With HSE06@PBE, we obtain for a 2D form of α-GeSe (3-layer slab) an electron affinity (EA) of 3.4 eV. When GeSe (Pnma) is measured, the electron affinity is 4.27 eV (ionisation energy less the band gap).

With PBE+D3(BJ), we obtain for a 2D form of ScSbTe3 (P2/m) (3-layer slab) an average nearest-neighbor distance of 2.912 Å, a height difference Δz between the highest and lowest atoms of 27.37 Å and a mean interlayer d-spacing of 10.07 Å.

Calculations on Br_Cl (4-fold site) in Rb3Cr2Cl9 (P63/mmc) (site fraction 1/18) with DFT (PBEsol) yield a net spin magnetic moment per cell of 12 μB and a largest atomic spin magnetic moment of 2.551 μB.

With DFT (PBEsol), we obtain for Pb3Sn2S3Se2 (Cm) a unit-cell parameter a of 7.248 Å, a cell length b of 4.185 Å and a c of 17.26 Å.

With DFT (PBE), we obtain for the (010) surface of Sn2Sb2Se5 (Cm) (film thickness 8.9 Å) a VBM depth below vacuum of 4.7 eV.

With DFT (PBEsol), we obtain for Sn2PbSi (R3m) a unit-cell parameter a of 4.500 Å, a c of 22.10 Å, a density of 6.075 g cm⁻³, an average nearest-neighbor distance of 2.677 Å and a shortest interatomic contact of 2.592 Å.

With DFT (PBE), we obtain for Cs2SnI6 double perovskite a V/N of 49 A^3/atom. Experimentally, it has a volume of 43.67 Å³/atom (293 K, diffraction).

With rigid-ion Morse (force field), we obtain for the (100) surface of TiSiO4 (Cmmm) (film thickness 9.4 Å) a γ_surf of 2.0 J m⁻².

Calculations on the (110) surface of Na2ClF (P4/mmm) (film thickness 10.6 Å) with DFT (PBE) yield a γ_surf of 0.0 J m⁻².

With PBE+D3(BJ), we obtain for Al3GaTeSe3 (Cm) a hole conductivity effective mass (directional harmonic mean) of 0.360 mₑ, a Voigt–Reuss–Hill shear modulus of 17.40 GPa, an E_Hill of 43.48 GPa and a frequency of the highest optical mode at Γ in the computed cell of 444.7 1/cm.

Calculations on the (11-20) surface of ordered Mg0.5Cd0.5S (R3m) (film thickness 8.1 Å) with DFT (r2SCAN) yield an average nearest-neighbor distance of 2.418 Å, a slab thickness between the outermost nuclei of 6.615 Å and a shortest interatomic contact of 2.368 Å.

With DFT (LDA), we obtain for the (11-20) surface of CdMnSSe (R3m) (film thickness 7.6 Å) (remark: not the ground state) a D(E) averaged from about 0.2 eV below to about 0.2 eV above E_F of 0.166 states/eV per atom, a spin polarisation in the vicinity of the Fermi level of 0.73 % and a largest atomic spin magnetic moment of 4.620 μB.